Calculated properties

BeCdSiO$_4$ (space group I$\bar{4}$, tetragonal) by DFT-PBEsol (remark: without LO-TO splitting) → highest Γ-point phonon frequency 904 cm^-1
ordered BaMo$_{0.5}$W$_{0.5}$O$_3$ (space group Fm$\bar{3}$m, cubic) by r2SCAN+SOC → density of states N(E) averaged over approximately E$_F$ ± 0.2 eV 0.164 states/eV per atom, maximum site-projected spin moment 1.931 Bohr magnetons, largest magnitude of the atomic orbital moment μ$_L$ 0.070 Bohr magnetons
KFeAlH6 (space group P312) by DFT-PBEsol → bulk modulus K 49 GPa
Pb3ZnTe4 (space group R-3m) by DFT-PBEsol → elastic modulus C$_{44}$ 18.62 GPa, Poisson's ratio ν$_H$ in the Hill approximation 0.399, speed of sound (longitudinal, polycrystalline) 2.757 km s⁻¹, transverse acoustic velocity v$_T$ in polycrystalline form 1.130 km s⁻¹, Debye temperature Θ$_D$ from the average sound velocity 121.9 K
La$_2$Au$_3$Al$_4$Ge (space group P$\bar{4}$m2, tetragonal) by HSE12+SOC → calculated band gap 0.00 eV
LiAuH2S2 (space group Pm), at 6 GPa by hybrid DFT (HSE06) → calculated E$_g$^dir 1.969 eV
BaNa$_2$GeSSe$_3$ (space group Cmm2, orthorhombic) by hybrid DFT (HSE06) → crystal density 3.986 g/cm3, mean nearest-neighbor separation 2.553 Å, unit cell dimension a 10.01 Å, b-axis lattice constant 10.84 Å, c-axis lattice parameter 8.060 Å
CuTi$_2$Te$_4$ (space group C2/m, monoclinic) by PET-OMat-S (machine-learned potential) → minimum optical phonon frequency ω$_{min}$ at the Γ point (imaginary modes negative) 53.81 cm^-1
PdCo$_2$PtGe$_2$ (space group Amm2, orthorhombic), P = 1.5 GPa by HSE12s → density of states N(E) averaged over approximately E$_F$ ± 0.4 eV 0.238 states/eV per atom, maximum site-projected spin moment 1.899 Bohr magnetons
CaZn$_7$O$_8$ (space group P3m1, trigonal) by rigid-ion Morse (force field) → minimum optical phonon frequency ω$_{min}$ at the Γ point (imaginary modes negative) 89.19 cm^-1
CrAs$_2$ (space group Cmc2$_1$, orthorhombic) by OFR2 → cell volume per atom 15.1 Å³/atom
Pt2MoTeSe5 (space group Cm) by DFT-PBEsol → minimum optical phonon frequency ω$_{min}$ at the Γ point (imaginary modes negative) 69.47 cm^-1
FrKScAgCl$_6$ (space group F$\bar{4}$3m, cubic) by DFT (r2SCAN) → strong-absorption edge at α = 10 × 10⁴ cm⁻¹ 4.402 eV, 589 nm reflectivity 9.629 %, index of refraction at 589 nm 1.900, imaginary refractive index (589 nm) 0.000, index of refraction at 193 nm 1.701, imaginary refractive index (193 nm) 0.265
SmNiRuGe$_2$ (space group I$\bar{4}$m2, tetragonal), P = 4.5 GPa by PBEsol+U → density of states N(E) averaged over approximately E$_F$ ± 0.2 eV 0.561 states/eV per atom, spin polarization ratio near the Fermi energy 27.47 %, maximum site-projected spin moment 5.634 Bohr magnetons
MgNdNi$_2$P$_2$ (space group P$\bar{3}$m1, trigonal) by SevenNet-l3i5 (machine-learned potential) → bulk modulus K 132 GPa
Au$_2$NiSn (space group R3m, rhombohedral) by SevenNet-0 (machine-learned potential) (remark: without LO-TO splitting) → highest Γ-point phonon frequency 182 cm^-1
γ''-NbNi$_3$ by PET-OMat-S (machine-learned potential) → cell volume per atom 12.4 Å³/atom [lab value: volume = 12.14 Å³/atom (diffraction)]
Ti$_3$V$_2$C$_3$N$_2$ (space group I4/mmm, tetragonal) by MACE-MPA-0 (machine-learned potential) → shear modulus (VRH average) 184.7 GPa, E$_{Hill}$ 456.5 GPa, elastic modulus C$_{11}$ 565.4 GPa, elastic modulus C$_{12}$ 237.9 GPa, elastic modulus C$_{13}$ 123.0 GPa, elastic modulus C$_{33}$ 512.4 GPa
AgSb2PSe2 (space group I-4m2) by DFT (r2SCAN) → density of states N(E) averaged over approximately E$_F$ ± 0.2 eV 0.376 states/eV per atom
Sr$_2$Zn$_3$Ga$_4$Si (space group P$\bar{4}$m2, tetragonal) by TM → density of states N(E) averaged over approximately E$_F$ ± 0.2 eV 0.301 states/eV per atom
Ti$_2$Co$_2$Al (space group Immm, orthorhombic) by DFT-PBEsol → minimum optical phonon frequency ω$_{min}$ at the Γ point (imaginary modes negative) 117.4 cm^-1
RbNaZnS$_2$ (space group C2/c, monoclinic) by AM05 → hole effective mass (harmonic mean over directions) 0.942 m₀
Mg$_5$ZnS$_2$Te$_4$ (space group P3m1, trigonal) by DFT-PBEsol → hole effective mass (harmonic mean over directions) 0.459 m₀, shear modulus (VRH average) 14.30 GPa, E$_{Hill}$ 38.63 GPa, elastic modulus C$_{11}$ 67.27 GPa, elastic modulus C$_{12}$ 32.09 GPa
Cu3Sn (space group P63/mmc) by DFT (r2SCAN) → unit cell dimension a 5.529 Å, c-axis lattice parameter 4.257 Å, crystal density 9.117 g/cm3, mean nearest-neighbor separation 2.613 Å [lab value: Cu3Sn (phase not stated): density = 8.9 g/cm³ (298 K)]
In$_4$Ga$_2$Se$_5$S (space group P3m1, trigonal), P = 8 GPa by MS-B86bl (remark: doubtful) → m$_e$* 0.36 m₀
HfZrVTe$_6$ (space group Cm, monoclinic), collinear AFM, moments changing sign from one (010) plane to the next by HSE06+D3(BJ) → maximum site-projected spin moment 2.043 Bohr magnetons
Hf$_6$Sb$_2$As (space group P$\bar{6}$2m, hexagonal) by PET-OMat-S (machine-learned potential) → minimum optical phonon frequency ω$_{min}$ at the Γ point (imaginary modes negative) 49.49 cm^-1
Ta$_4$AlSn (space group I422, tetragonal) by DFT (r2SCAN) → formation energy 0.03 eV per atom
C$_{20}$H$_{17}$ClN$_2$O$_4$ (space group P1, triclinic), P = 8 GPa by r2SCAN+D3(BJ) → cell volume per atom 7.5 Å³/atom [lab value: C20H17ClN2O4 (P1) at ambient pressure: volume = 10.29 Å³/atom (296 K, diffraction)]
Ti$_3$S$_4$SeTe (space group P3m1, trigonal) by r2SCAN-L → density of states N(E) averaged over approximately E$_F$ ± 0.2 eV 0.341 states/eV per atom
Sc$_3$Mn$_2$Pd (space group P4/mmm, tetragonal) by DFT-PBEsol → density of states N(E) averaged over approximately E$_F$ ± 0.2 eV 0.996 states/eV per atom, spin polarization ratio near the Fermi energy -50.10 %, maximum site-projected spin moment 2.061 Bohr magnetons
Cu3AgCd2Si2Se4Te4 (space group C2) by MACE-MPA-0 (machine-learned potential) → cell volume per atom 26.9 Å³/atom